DFT results

DFT (LDA) run on BeHgS2 [I-42d], Ag substituting for Be, 1 in 8 finished: calculated widest gap near the Fermi level = 0.948 eV, calculated gap between filled and empty levels = 0.000 eV
DFT (r2SCAN) run on magnesium orthosilicate (Mg2SiO4) [P-3m1] finished: calculated widest gap near the Fermi level = 5.643 eV, calculated gap between filled and empty levels = 5.643 eV [lab value: Mg2SiO4 (forsterite, Pnma): band gap 8.8 eV (298 K, approximate value)]
hybrid DFT (HSE06) run on Ga3P2As [P3m1], neutral interstitial Ga (Ga_i), 48-atom simulation cell finished: calculated widest gap near the Fermi level = 1.217 eV, calculated gap between filled and empty levels = 0.000 eV
hybrid DFT (HSE06) run on Ag2ZnSiS4 [Pc], Ge-for-Si substitution (GeSi), 1 out of 4 finished: calculated widest gap near the Fermi level = 2.754 eV, calculated gap between filled and empty levels = 2.754 eV [lab value: undoped Ag2ZnSiS4 (Pc): optical gap 3.28 eV]
r2SCAN0 run on Ba2LaTaO6 [R-3] finished: calculated widest gap near the Fermi level = 6.255 eV, calculated gap between filled and empty levels = 6.255 eV
DFT (LDA) run on Cu3NbS3Se [R3m], neutral S-site vacancy (VS), 32-atom simulation cell finished: calculated widest gap near the Fermi level = 1.085 eV, calculated gap between filled and empty levels = 1.085 eV
DFT-PBEsol run on LiCoC4O4 [P-43m], Ir-for-Co substitution (IrCo), 1 out of 4 finished: calculated widest gap near the Fermi level = 3.585 eV, calculated gap between filled and empty levels = 3.585 eV
DFT (LDA) run on In2AlAs3 [P2_1] finished: calculated widest gap near the Fermi level = 0.212 eV, calculated gap between filled and empty levels = 0.212 eV
DFT (r2SCAN) run on titania(B) [C2/m], P-for-O substitution (PO) (site 2 of 4), 1 out of 24 (remark: doubtful: the cell isn't fully relaxed) finished: calculated widest gap near the Fermi level = 1.360 eV, calculated gap between filled and empty levels = 0.958 eV [lab value: TiO2 (TiO2 (B), C2/m): band gap 3.0 eV (n-type)]
hybrid DFT (HSE06) run on Ag3PSe4 [Pmn2_1], Sb-for-Se substitution (SbSe) (site 1 of 3), 1 out of 16 finished: calculated widest gap near the Fermi level = 0.760 eV, calculated gap between filled and empty levels = 0.760 eV, net spin moment of the cell = 1 μB, largest spin moment on one atom = 0.274 μB
hybrid DFT (HSE06) run on yttrium orthoaluminate perovskite, In-for-Al substitution (InAl), x_In = 12.5% finished: calculated widest gap near the Fermi level = 7.293 eV, calculated gap between filled and empty levels = 7.293 eV
DSH run on YInAlN3 [P2_1], neutral Al-site vacancy (VAl), 36-atom simulation cell finished: calculated widest gap near the Fermi level = 2.176 eV, calculated gap between filled and empty levels = 2.176 eV, net spin moment of the cell = 3 μB, largest spin moment on one atom = 0.772 μB
DD-r2SCANH run on hexagonal InGaO3, W-for-In substitution (WIn), 1 out of 8 finished: calculated widest gap near the Fermi level = 3.338 eV, calculated gap between filled and empty levels = 0.655 eV, net spin moment of the cell = 3 μB, largest spin moment on one atom = 1.765 μB [lab value: undoped InGaO3 (β-Ga2O3 type, C2/m): band gap 3.3 eV (approximate)]
hybrid DFT (HSE06) run on Pb3Sn2S4Se [C2] (remark: doubtful: the cells may differ in a second way, such as a distortion that only some of them made, so their differences needn't come from the stated change) finished: calculated widest gap near the Fermi level = 0.265 eV
HISS run on selenium(IV) oxide (SeO2) [P2_12_12_1], P-for-O substitution (PO) (1-fold site), 1 out of 16 finished: calculated widest gap near the Fermi level = 2.823 eV, calculated gap between filled and empty levels = 2.823 eV, net spin moment of the cell = 1 μB, largest spin moment on one atom = 0.515 μB
hybrid DFT (HSE06) run on CdZnTe2 [R3m], Cu substituting for Zn, 1 in 7 finished: calculated widest gap near the Fermi level = 1.623 eV, calculated gap between filled and empty levels = 0.000 eV
DD-RSH-CAM run on wurtzite AlN [P63mc], V substituting for Al, 1 in 36 (remark: doubtful) finished: calculated widest gap near the Fermi level = 6.011 eV [lab value: undoped AlN (2H, P63mc): band gap 6.2 eV (300 K)]
WC run on bridgmanite (MgSiO3) [Pnma], Pt substituting for Mg, 1 in 8 (remark: doubtful) finished: calculated widest gap near the Fermi level = 1.814 eV [lab value: undoped MgSiO3 (enstatite, Pbca): band gap 8.8 eV (300 K, normal-incidence specular reflectance)]
HSEsol run on K5PtAuO2 [P4/mmm] finished: calculated widest gap near the Fermi level = 0.713 eV, calculated gap between filled and empty levels = 0.713 eV
hybrid DFT (HSE06) run on ferroelectric lithium tantalate, Rh-for-Ta substitution (RhTa), 1 out of 8 finished: calculated widest gap near the Fermi level = 1.573 eV, calculated gap between filled and empty levels = 1.349 eV, net spin moment of the cell = 2 μB, largest spin moment on one atom = 1.122 μB [lab value: undoped LiTaO3 (R3c): optical gap 4.64 eV (single crystal, optical absorption)]
DD-r2SCANH run on Rb2LiVS4 [Fddd], Ti substituting for V, 1 in 4 (remark: doubtful: the run may have ended in a false, metastable or unconverged electronic or spin state) finished: calculated widest gap near the Fermi level = 2.814 eV, net spin moment of the cell = 0.000 μB, largest spin moment on one atom = 0.099 μB
BEEF-vdW run on antifluorite magnesium silicide, Zr-for-Mg substitution (ZrMg), x_Zr = 3.85% (remark: doubtful: the cells may be in different spin or electronic states, so their differences needn't come from the stated change) finished: calculated widest gap near the Fermi level = 0.574 eV [lab value: undoped Mg2Si (antifluorite, Fm-3m): band gap 0.77 eV (0 K, indirect)]
HSE06+D3(BJ) run on Hf2PtS6 [P-3m1], I-for-S substitution (IS) (site 3 of 3), 1 out of 24 finished: calculated widest gap near the Fermi level = 0.893 eV, calculated gap between filled and empty levels = 0.000 eV
hybrid DFT (HSE06) run on K2Ca2SbBi [P4mm] finished: calculated widest gap near the Fermi level = 1.769 eV, calculated gap between filled and empty levels = 1.769 eV